Task: estimate the DFT (LDA) result for a neutral V_S center in titanium disulfide [No. 141] (S-rich limit, 24-atom supercell) (remark: doubtful: it includes the strain energy of another functional's geometry).
Answer: formation energy 2.3 eV

Task: estimate the DFT (LDA) result for zinc-blende tin carbide [No. 216].
Answer: lattice constant a 5.001 Å, density 6.944 g/cm³, mean distance to the nearest neighbour 2.165 Å and mean distance from Sn to its 4 nearest neighbours 2.165 Å

Q: What does DFT (PBEsol) give for the (100) surface of D022 TiAl3 [I4/mmm] (5.7 Å film)?
A: The mean distance to the nearest neighbour is 2.707 Å, the distance between the film's outermost nuclei is 3.889 Å and the shortest distance between two atoms is 2.666 Å.

Task: estimate the PET-OMat-S (machine-learned potential) result for VTaN2 [No. 174].
Answer: shear modulus (Hill average) 149.0 GPa, Young's modulus (Hill average) 381.1 GPa, elastic constant C11 465.8 GPa, elastic constant C12 221.8 GPa, elastic constant C13 148.7 GPa and elastic constant C33 624.5 GPa

Task: estimate the r2SCAN+rVV10 result for the (1 1 0) surface of B2 ScMg [No. 221] (15.1 Å thick layer).
Answer: work function 3.9 eV

Task: estimate the rev-vdW-DF2 result for Ti2W2C3Si [No. 164].
Answer: density of states within about 0.4 eV of the Fermi level 0.400 states/eV per atom

Task: estimate the RPBE result for an O_N center (next to 4 Al) in Al2InN3 [No. 36] (dopant: O, 16.7%).
Answer: calculated widest gap near the Fermi level 0.837 eV and calculated gap between filled and empty levels 0.000 eV

Task: estimate the DFT (PBE) result for a free-standing 2D crystal of Bi3Sb3Se5S4.
Answer: mean distance to the nearest neighbour 2.756 Å, height between the outermost atoms 6.919 Å, lattice constant a 7.030 Å, lattice constant b 7.036 Å, mean distance from S to its 3 nearest neighbours 2.828 Å and mean distance from Se to its 3 nearest neighbours 2.878 Å

Task: estimate the DFT (PBE) result for the (11-20) surface of Al2GaSb3 [No. 156] (4.4 Å thick layer).
Answer: mean distance to the nearest neighbour 2.644 Å, distance between the film's outermost nuclei 2.789 Å and shortest distance between two atoms 2.642 Å

Q: What does DFT (PBEsol) give for a Zn_Ni center in nickel (1 out of 27) (remark: doubtful)?
A: The net spin moment of the cell is 15.79 μB.

Task: estimate the MACE-MPA-0 (machine-learned potential) result for a neutral C-on-N antisite (site 3 of 3) in Zr6CN3 [R3] (30-atom cell, from the pure elements).
Answer: formation energy 1.7 eV

Task: estimate the DFT (r2SCAN) result for Ge5Si2C5 [Pm].
Answer: formation energy 0.5 eV/atom

Task: estimate the WC result for AlMg3Si8 [No. 166].
Answer: calculated band gap 0.0 eV

Task: estimate the DFT (PBEsol) result for S substituting for C in Hf5C2N3 [C2/m] (1 in 6).
Answer: density of states within about 0.4 eV of the Fermi level 0.254 states/eV per atom

Task: estimate the PET-OMat-S+D3(BJ) (machine-learned potential) result for In2BiSbTe6 [No. 8].
Answer: formation energy -0.2 eV/atom

Task: estimate the DFT (PBEsol) result for the (0 0 1) surface of nickel monoboride [No. 63] (6.0 Å thick layer).
Answer: density of states within about 0.2 eV of the Fermi level 0.362 states/eV per atom

Task: estimate the DFT (PBE) result for Sn substituting for Au in NaAuF4 [I4/mcm] (1 in 4).
Answer: net spin moment of the cell 1.003 μB and largest spin moment on one atom 0.579 μB

Q: What does DFT (LDA) give for Zr2Ge2PCl [No. 99]?
A: The density of states within about 0.4 eV of the Fermi level is 0.233 states/eV per atom.

Task: estimate the PET-OMAD-S+D3(BJ) (machine-learned potential) result for TeSe [P2] (remark: doubtful: it relaxed to a cell whose proportions differ from the given one's by over 8%).
Answer: volume 26 Å³/atom

Task: estimate the HSE06@PBE result for BiCl2F [No. 123].
Answer: calculated band gap 2.0 eV

Task: estimate the DFT (PBE) result for a Ge_Si center in willemite-II silicon nitride (1 out of 12).
Answer: substitution energy 2.4 eV

Experimentally, AlAs (F-43m) has a smallest direct gap of 3.03 eV (zinc blende, 300 K).
Task: estimate the DFT (r2SCAN) result for aluminum arsenide.
Answer: calculated smallest direct gap 2.610 eV

Q: What does DFT (PBEsol) give for the (10-10) surface of NiAs-type vanadium phosphide (5.4 Å thick layer)?
A: The mean distance to the nearest neighbour is 2.333 Å, the distance between the film's outermost nuclei is 4.608 Å and the shortest distance between two atoms is 2.319 Å.

Task: estimate the SevenNet-l3i5 (machine-learned potential) result for the (11-20) surface of InAlAsSb [R3m] (6.6 Å film).
Answer: surface energy 0.5 J/m2

Task: estimate the LDA+SOC result for MgAgSb [F-43m].
Answer: density of states within about 0.4 eV of the Fermi level 0.162 states/eV per atom

In experiments on NaOH (P21/m), the volume is 10.98 Å³/atom (diffraction).
Q: What does DFT (r2SCAN) give for monoclinic sodium hydroxide?
A: The volume is 10 Å³/atom.

Q: What does PBE+D3(BJ) give for a free-standing 2D crystal of BiSbTe3 [No. 10] (N = 2 layers)?
A: The cleavage energy is 0.4 J/m2.

Task: estimate the DFT (PBEsol) result for the (11-20) surface of Cs2TiPCl [P-6m2] (6.4 Å film).
Answer: surface energy 0.2 J/m2

Task: estimate the PBE+D3(BJ) result for a Br_Se center (site 1 of 4) in NbTaS2Se2 [No. 156] (dopant: Br, 25%).
Answer: lattice constant a 3.348 Å, lattice constant c 24.35 Å, mean distance from the doped site to its 3 nearest neighbours 2.648 Å and change in volume per atom 1.108 %

Q: What does DFT (LDA) give for Ge4S2TeSe [No. 8]?
A: The volume is 22 Å³/atom.

Q: What does r2SCAN+D3(BJ) give for NbGaS2Se2 [No. 6]?
A: The calculated widest gap near the Fermi level is 0.207 eV and the calculated gap between filled and empty levels is 0.207 eV.

Task: estimate the DFT (r2SCAN) result for a free-standing 2D crystal of GST124 [No. 160] (N = 2 layers) (remark: doubtful: the gap is so narrow that the bands may be crossed or inverted).
Answer: calculated band gap 0.1 eV